Computed values

[PBE] tetragonal spinel lithium zinc niobate: lattice constant a = 6.136 Å, lattice constant c = 8.464 Å [measured: a = 6.082, c = 8.382 Å (293 K, diffraction)]
[r2SCAN+D4] Ru2VGe in Fm-3m: lattice constant a = 5.970 Å
[r2SCAN] B2 rhodium aluminide in Pm3̄m: lattice constant a = 2.978 Å [measured: a = 2.986 Å (CsCl type)]
[BLYP] tetragonal LaAu₂Ge₂ in I4/mmm: lattice constant a = 4.684 Å, lattice constant c = 10.566 Å [measured: a = 4.422, c = 10.45 Å (ThCr2Si2-type tetragonal, 300 K, powder XRD)]
[r2SCAN0] tetragonal Cr₅B₃ in I4/mcm: lattice constant a = 5.486 Å, lattice constant c = 10.089 Å [measured: a = 5.473 Å (tetragonal)]
[SCAN] monoclinic beryllium hexaaluminate in P2₁/c: lattice constant a = 8.903 Å, lattice constant b = 13.788 Å, lattice constant c = 9.532 Å, cell angle β = 90.03 degrees
[r2SCAN] RbBO2 in R-3c: lattice constant a = 13.201 Å, lattice constant c = 7.752 Å [measured: a = 13.157, c = 7.743 Å (293 K)]
[LAK] cubic Pd₂ZrGa in Fm3̄m: lattice constant a = 6.522 Å [measured: a = 6.375 Å (polycrystal, powder XRD)]
[SCAN] tetragonal Cr₅Si₃ in I4/mcm: lattice constant a = 9.156 Å, lattice constant c = 4.635 Å [measured: a = 9.17, c = 4.636 Å (diffraction)]
[PBE+D3] orthorhombic molybdenum diiodide in Cmce: lattice constant a = 15.589 Å, lattice constant b = 12.528 Å, lattice constant c = 12.523 Å [measured: a = 15.803, b = 12.562, c = 12.562 Å (diffraction, on the paper's own axes)]
[optB86b-vdW] tetradymite-type Sb₂Te₂Se: lattice constant a = 4.225 Å, lattice constant c = 29.870 Å [measured: a = 4.178, c = 29.896 Å (rhombohedral tetradymite, 300 K, hexagonal setting, powder XRD)]
[r2SCAN+rVV10] C14 ScFe2 in P63/mmc: lattice constant a = 4.968 Å, lattice constant c = 8.102 Å [measured: a = 4.954, c = 8.104 Å (powder, energy-dispersive XRD at zero pressure)]
[revPBE+D3] inverse spinel magnesium indium sulfide in Imma: lattice constant a = 7.614 Å, lattice constant b = 7.518 Å, lattice constant c = 10.659 Å
[PBE0] orthorhombic BaFeF₄ in Cmc2₁: lattice constant a = 4.268 Å, lattice constant b = 15.059 Å, lattice constant c = 5.797 Å [measured: a = 4.24 Å (on the paper's own axes)]
[LDA] tetragonal CsAuI₃ perovskite: lattice constant a = 7.999 Å, lattice constant c = 11.612 Å [measured: a = 8.284, c = 12.092 Å (tetragonal distorted perovskite, powder X-ray diffraction)]
[r2SCAN+D3] W in Im-3m: lattice constant a = 3.158 Å [measured: a = 3.165 Å (α, bcc, 298 K)]
[r2SCAN+D3] montebrasite (LiAl(PO₄)(OH)): lattice constant a = 5.010 Å, lattice constant b = 5.173 Å, lattice constant c = 7.004 Å, cell angle α = 106.56 degrees, cell angle β = 109.35 degrees, cell angle γ = 97.90 degrees [measured: a = 5.18, b = 7.15, c = 5.04 Å (triclinic montebrasite, structure determination from earlier work, on the paper's own axes)]
[PBE] orthorhombic Ba₂YInTe₅ in Cmc2₁: lattice constant a = 4.576 Å, lattice constant b = 20.556 Å, lattice constant c = 14.282 Å [measured: a = 4.514, b = 20.087, c = 14.093 Å (153 K, X-ray diffraction, on the paper's own axes)]
[PBEsol] otavite (cadmium carbonate): lattice constant a = 4.941 Å, lattice constant c = 16.193 Å [measured: a = 4.92, c = 16.295 Å (powder XRD)]
[HSE06] cubic MgCu₂ in Fd3̄m: lattice constant a = 7.070 Å [measured: a = 7.04 Å (Cu2Mg type (C15))]
[r2SCAN] AlB2-type magnesium diboride in P6/mmm: lattice constant a = 3.068 Å, lattice constant c = 3.514 Å [measured: a = 3.083, c = 3.524 Å (295 K, powder XRD)]
[r2SCAN+D4] Cs2AgF4 in Cmce: lattice constant a = 14.281 Å, lattice constant b = 6.423 Å, lattice constant c = 6.422 Å
[SCAN] Mg3Sb2 in P-3m1: lattice constant a = 4.552 Å, lattice constant c = 7.221 Å [measured: a = 4.582, c = 7.244 Å (hexagonal)]
[PBE0] scheelite-type barium molybdate in I4₁/a: lattice constant a = 5.620 Å, lattice constant c = 12.788 Å [measured: a = 5.57, c = 12.786 Å (tetragonal)]